First-principles data

At the DFT-r2SCAN level, a N–H defect pair (N_O–Hᵢ) in c-indium oxide (total spin moment of 1 μB in the +3 charge state and 0 μB in the +2 charge state, with a metastable structure in the +3 charge state) (remark: it has rearranged away from the named sites; one charge is never the lowest (negative U); the pair isn't bound at some charges; one vibration describes it poorly; one charge would lose its carrier to a band; the host also self-traps holes; such barriers missed their lab check, and real ones can be far lower) shows a classical capture barrier from the configuration-coordinate curves (hole capture at charge +2) of 0.35 eV.
At the r2SCAN+rVV10 level, a surface Hf atom (bonded to 6 O; 1.7 Å below the adsorbate-free surface's top heavy atom) beside intact adsorbed Cl2 on aminated monoclinic HfO2(001), with 3.8 bridging NH2 and 3.8 bridging OH per nm² (coverage 0.95 per nm²) (remark: the surface is metastable, as it has a lower form; at best metastable, as a reacted form is lower; a bond of the surface opens) shows a shortest bond length Hf-O of 1.99 Å and a longest bond length Hf-O of 2.23 Å.
At the DD-RSH-CAM level, substitutional F on the N site in sinoite (disilicon dinitride oxide) (remark: the host's gap may be too wide) shows a transition level above valence band (0/-2) of 5.92 eV and a transition level below conduction band (0/-2) of 2.21 eV.
According to LAK on r2SCAN geometries, an O atom (bonded to 2 Ga; 2.91 Å from the defect) at an O vacancy holding one H (charge -1; as H on metal; the missing O was bonded to 1 In and 2 Ga; nearest metals Ga at 1.4 Å, Ga at 1.6 Å, In at 2.4 Å, Ga at 2.8 Å and Ga at 3.4 Å) in In-Ga-O in the amorphous phase (In:Ga at. ratio 1:5) (remark: such values missed their lab check; a learned potential made the glass; metals trap two of the electrons, and in HSE06 such forms are almost never as stable as charge +1) has a quadrupole coupling C_Q of ¹⁷O of 3.83 MHz.
According to DFT-PBEsol, Al/Ru(0001) (single adatom, 3% biaxial compression) (remark: the same calculation in r2SCAN+rVV10 missed its lab check on metal adatoms) has an adsorption energy from the free atom (negative if bound) of -4.229 eV.
According to r2SCAN+rVV10, the reaction GeH3SiH3(g) → GeH3* + SiH3* (dissociative adsorption; the two halves go to facing atoms of two dimer rows) at whichever two nearby dimer atoms give the lowest path (bare Ge and bare Ge) on clean (001) surface of germanium with 2×1 periodicity (surface cell area 2.56 nm²) has a length of the new Ge-Ge bond in the product of 2.42 Å and a length of the new Si-Ge bond in the product of 2.39 Å.
At the DD-RSH-CAM level, substitutional Te on the S site in ordered GeSe₀.₇₅S₀.₂₅ (P-1) (atomically ordered alloy) shows a distance from the Te atom to its nearest neighbour, Ge (charge 0) of 2.72 Å and a displacement of the Te atom from the lattice site (charge 0) of 0.17 Å.
At the rev-vdW-DF2 level, the band of the antisymmetric N-C stretch of CH3 bonded to N (3 modes per cell) at the reacting site after the step B-O-H* + Hf(NMe2)4 → B-O-Hf(NMe2)3* + HNMe2 (earlier: BCl3 binds at O-H and loses Cl as HCl, then H2O replaces the grafted group's Cl with OH, releasing HCl (twice)) on hydroxylated (101) face of α-cristobalite SiO₂ with 4.9 OH nm⁻² present as single silanols (1.6 nm² supercell) (remark: not checked against measurements; the product may have lower forms) shows an infrared intensity (per cell, field normal to the surface) of 20 km/mol.
According to RPBE + transition-state theory with a kT/h prefactor, a regular Si-O bond near the interface of SiO2 on relaxed Si0.25Ge0.75(001) (2.1 Å into the amorphous SiO2 from interface 1, total charge 0, reaction: among the atoms of Si-O + H2, a step that breaks Si-O and H-H and forms Si-H and O-H) (remark: one path at one site in one model; a more direct path may be much lower; not checked against measurements) has a log10 of the zero-point-corrected forward rate per second (at 125 °C) of -26.8, a log10 of the zero-point-corrected forward rate per second (at 400 °C) of -10.3, a log10 of the zero-point-corrected reverse rate per second (at 125 °C) of -1.5 and a log10 of the zero-point-corrected reverse rate per second (at 400 °C) of 4.6.
According to DFT-r2SCAN, an In atom (bonded to 5 O at 2.10 to 2.22 Å) in amorphous In-Ga-Zn-O (In:Ga:Zn = 5:1:6) (defect-free, melt-quenched sample 7) (remark: such values missed their lab check, which had only other elements; a learned potential made the glass) has a quadrupole coupling C_Q of ¹¹⁵In of 159 MHz and a field-gradient asymmetry η of 0.75.
At the PBEsol on r2SCAN geometries level, rhodium aluminide (Pm-3m) shows an energy of formation of -1.1 eV/atom. Measurements on it find a formation enthalpy of -212.7 kJ/mol (powder, direct synthesis calorimetry).
According to DFT-HSE06, a three-N-backbonded Ga dangling bond plus SH near the interface between Si₃N₄ and the polar faces of GaN (in the GaN, 0.6 Å away from interface 1 with Si₃N₄, gallium face (0001)) (remark: one site in one model; the site was built around H, so may be tight; a lower structure may be missing; the passivant also bonds to other atoms; a nearby site is lower; a lower state of another sort isn't counted; its depth differs with its charge; not checked against measurements) has a binding energy (positive if bound) relative to a free SH radical (Fermi level at the VBM of GaN) of 0.82 eV.
According to HSE06+rVV10 on r2SCAN+rVV10 geometries, one rhenium atom on an unsupported hexagonal BN monolayer with a 21.8° tilt boundary of five- and seven-membered rings, with N-N bonds (deposited from above, final relaxed position, 96 atoms in the periodic sheet) (remark: the cell has a second, opposite boundary) has a highest filled level relative to the vacuum (on the atom's side) of -4.81 eV and a lowest empty level relative to the vacuum (on the atom's side) of -2.17 eV.
At the r2SCAN on HSE06 geometries level, a Ca–Hf defect pair (Ca_Y–Hf_Y) in C-type yttrium oxide (charge -1, spin 1/2, on the Y site with 6 O at a mean 2.28 Å and the Y site with 6 O at a mean 2.28 Å, about C1 symmetry, nucleus: Y with 6 O at 2.24 to 2.39 Å, 3.8 Å from the atom with the most spin) (remark: hardly checked against measurements for such a metal; the orbital term is left out, and may be large; the isotropic part lacks core polarization) shows an isotropic ⁸⁹Y hyperfine coupling a of -18.9 MHz and an axial ⁸⁹Y hyperfine coupling b (A∥ = a + 2b) of -2.77 MHz.
At the DFT-HSE06 level, an As–Se defect pair (As_Si–Se_Si) in diamond cubic silicon (Fd-3m) (charge 0, spin 1/2, about C3v symmetry, nucleus: Si with 4 Si at 2.34 to 2.36 Å, 5.8 Å from the atom with the most spin, mean of 3 alike) (remark: probably depends on the cell's size) shows a net spin on the atom (in its Voronoi cell) of 0.005 electrons, a net s spin on the atom (in its PAW sphere) of 0.002 electrons and a net p spin on the atom (in its PAW sphere) of 0.001 electrons.
At the optB88-vdW//rev-vdW-DF2 level, HI* → H* + I* on CH₂CHCH₂-precovered Ir(111) (2.9 CH₂CHCH₂/nm²) (1.03 nm² surface supercell) (remark: not checked against measurements; an adsorbed state may be short-lived) shows a reaction energy (each species adsorbed separately) of -1.45 eV.